Sr2Fe2O5 (P4/mmm) by SevenNet-l3i5 (machine-learned potential) => volume 13.3 Å3/atom [expt.: Sr2Fe2O5 (Ima2): volume = 13.57 Å³/atom (diffraction)]
Zn2TiGeO6 (R3) by PBE => volume 10.5 Å3/atom
AgCuCl2 (P3m1), (0001) in-plane biaxial strain of -2.4% by PET-OMat-S (machine-learned potential) => volume 22.4 Å3/atom
Sn3N2P2 (P2_1/m) by SevenNet-0 (machine-learned potential) (remark: doubtful: it relaxed to a cell whose proportions differ from the given one's by over 8%) => volume 22.3 Å3/atom